Calculated properties

hybrid DFT (HSE06) run on Cu₅Si (P6̄2m, #189), -2% uniaxial strain along [11-20] finished: density of states within about 0.2 eV of the Fermi level = 0.224 states/eV per atom, energy relative to the unstrained cell = 0.415 meV/atom, uniaxial stress, positive in tension = -0.055 GPa
HISS run on PbSO (P21212) finished: theoretical band gap = 0.00 eV
r2SCAN+rVV10 run on CoIr₃Sb₄Te₄ (R3, #146) finished: volume = 21.6 Å³/atom
PET-OMat-S (machine-learned potential) run on HgTe (F4̄3m, #216), at 4 GPa finished: volume = 33.7 Å³/atom [experiment: HgTe (F-43m) at ambient pressure: volume 33.85 Å³/atom (diffraction)]
DFT (r2SCAN) run on FeCo₂Ga (Fm3̄m, #225), +0.8% biaxial strain in the (001) plane (remark: without LO-TO splitting) finished: highest zone-center phonon = 264 cm-1
SevenNet-l3i5 (machine-learned potential) run on Sr₂RuGaN (P4/mmm, #123) finished: volume = 23.1 Å³/atom
MACE-MPA-0 (machine-learned potential) run on CaZrIr₂ (P4/mmm, #123), -3% biaxial strain in the (001) plane finished: volume = 18.8 Å³/atom
DFT (r2SCAN) run on CuBC4N4 (P-43m), -1.5% uniaxial strain along [001] finished: static dielectric constant = 3.3
DFT (LDA) run on B₂CTe (I4̄2d, #122) finished: formation energy = 0.44 eV/atom
DFT (r2SCAN) run on BaSrMg4Au2Ag2 (Amm2) finished: density of states within about 0.4 eV of the Fermi level = 0.506 states/eV per atom, highest zone-centre vibration of the computed cell = 263.6 cm⁻¹, energy of mixing from BaMg2AuAg and SrMg2AuAg in the I4mm structure = 4.497 meV/atom
rVV10 run on Zr₃SSe₃Te₂ (P3m1, #156) finished: volume = 27.3 Å³/atom
DFT (r2SCAN) run on CaRuNiO₆ (P312, #149) finished: lowest optical phonon at the zone centre (negative if imaginary) = -49.65 cm⁻¹
PET-MAD-S 1.6 (machine-learned potential) run on Mg₂Cd₂ZnS₅ (I4̄m2, #119) finished: lowest optical phonon at the zone centre (negative if imaginary) = 44.31 cm⁻¹, mean lattice thermal conductivity at 300 K = 8.160 W/(m K), lattice thermal conductivity across the c axis at 300 K = 9.725 W/(m K), mean lattice thermal conductivity at 300 K with a single isotope of each element = 8.431 W/(m K)
evGW@r2SCAN run on ordered Sc₀.₆₂₅Al₀.₃₇₅N (Pmmm, #47) finished: theoretical smallest direct gap = 1.649 eV
hybrid DFT (HSE06) run on CdMg₆S₇ (R3m, #160) finished: volume = 23.1 Å³/atom
DFT-PBEsol run on Mg2Zn3O5 (I-4m2) finished: elastic constant C13 = 122.3 GPa, elastic constant C33 = 157.2 GPa, elastic constant C44 = 67.97 GPa, Poisson's ratio (Hill average) = 0.361, longitudinal speed of sound in a polycrystal = 6.482 km/s, transverse speed of sound in a polycrystal = 3.025 km/s